Simulation summary

[r2SCAN+rVV10] trigonal WSSe in P-3m1: calculated Eg = 0.99 eV; vs experiment: WSSe (P3m1): optical gap = 1.89 eV (film, 1 layer, 4 K, reflectance contrast and photoluminescence)
[GGA-PBE] cubic La4BiSb3 in Pm-3m, -2.25% uniaxial strain along [001]: calculated Eg = 0.00 eV
[HSE06@PBE] LiBe2BO3F2 in R32: calculated Eg = 8.08 eV
[GGA-PBEsol] LaYAl2O6 in P4/mmm, +2.25% shear strain between [110] and [001]: calculated Eg = 3.01 eV
[GGA-PBE] tin(IV) sulfide (SnS2), two-dimensional structure, on the lattice of PtS2: calculated Eg = 1.46 eV
[GGA-PBE] GeSiO4 in C2/m: calculated Eg = 3.00 eV
[GGA-PBEsol] monoclinic Ga2Al2PSb3 in Pm, +0.75% biaxial strain in the (001) plane: calculated Eg = 0.00 eV
[r²SCAN] trigonal WMoS3Se in P3m1: calculated Eg = 0.82 eV